DFT results

PET-MAD-S 1.6 (machine-learned potential) run on orthorhombic Ta4Mo3Ir (No. 47) finished: volume = 16.5 Å³ per atom
rVV10 run on monoclinic C2H2N6O4 (No. 14), P = 4.5 GPa finished: volume = 9.3 Å³ per atom [measured: C2H2N6O4 (P21/c) at ambient pressure: volume 11.47 Å³/atom (293 K, diffraction)]
rVV10 run on monoclinic C18H10Cl2N2O4 (No. 14) finished: volume = 10.1 Å³ per atom [measured: volume 10.73 Å³/atom (305 K, diffraction)]
r2SCAN+D3(BJ) run on tetragonal MgSn5O6 (No. 99), +1% equibiaxial strain in (001) finished: volume = 17.5 Å³ per atom
DFT (r2SCAN) run on rhombohedral Mg2AlVO6 (No. 146) finished: volume = 9.6 Å³ per atom
SevenNet-l3i5 (machine-learned potential) run on tetragonal WPd2NiGe2 (No. 115), P = 3 GPa finished: volume = 14.7 Å³ per atom
DFT (r2SCAN) run on tetragonal CrGaAl2 (No. 139) finished: volume = 14.7 Å³ per atom
PET-MAD-S 1.6 (machine-learned potential) run on monoclinic WMo2NbO8 (No. 10) finished: volume = 11.2 Å³ per atom
SG4 run on orthorhombic MgHg4Zn2Se7 (No. 44) finished: volume = 26.5 Å³ per atom
HSE06+D3 run on orthorhombic SiS2 (Ibam), +1% uniaxial strain along [001] finished: volume = 26.3 Å³ per atom [measured: unstrained SiS2 (Ibam): volume 24.96 Å³/atom (diffraction)]
rVV10 run on triclinic C10H12O8 (No. 2), P = 1 GPa finished: volume = 8.9 Å³ per atom [measured: C10H12O8 (P-1) at ambient pressure: volume 9.93 Å³/atom (295 K, diffraction)]
DFT (r2SCAN) run on TiAl3-type Pd3In finished: volume = 16.1 Å³ per atom
rev-vdW-DF2 run on cubic tetrafluorogermane (No. 217), P = 2 GPa (remark: doubtful: two programs disagree under rev-vdW-DF2) finished: volume = 14.0 Å³ per atom [measured: GeF4 (I-43m) at ambient pressure: volume 16.50 Å³/atom (diffraction)]
hybrid DFT (HSE06) run on monoclinic MgCd5Se3Te3 (No. 6) finished: volume = 31.6 Å³ per atom
SevenNet-0 (machine-learned potential) run on tetragonal SmAsSe (No. 129), -3.6% equibiaxial strain in (001) finished: volume = 22.8 Å³ per atom
DFT (r2SCAN) run on orthorhombic lithium metatantalate (No. 62), P = 12 GPa finished: volume = 8.5 Å³ per atom [measured: LiTaO3 (R3c) at ambient pressure: volume 10.57 Å³/atom (293 K, diffraction)]
DFT-LDA run on A15 Cr3Ru finished: volume = 11.6 Å³ per atom
DFT (PBEsol) run on monoclinic In5GaNAs5 (No. 8), P = 2 GPa finished: volume = 24.0 Å³ per atom
MACE-MPA-0 (machine-learned potential) run on hexagonal stannous selenide (No. 194) finished: volume = 28.0 Å³ per atom [measured: SnSe (Fm-3m): volume 27.27 Å³/atom (diffraction)]
HSEsol+SOC run on PbSnZnSe3 (I4mm) finished: volume = 25.1 Å³ per atom
DFT (PBEsol) run on hexagonal Hf3CdC2 (No. 194) finished: volume = 15.5 Å³ per atom
DFT (PBEsol) run on SrMgNi4Sn2 (R-3m) finished: volume = 17.3 Å³ per atom
r2SCAN+rVV10 run on monoclinic VHf2SeS5 (No. 8), P = 3 GPa finished: volume = 19.9 Å³ per atom
DFT (r2SCAN) run on tetragonal TiPtGe (No. 131) finished: volume = 18.0 Å³ per atom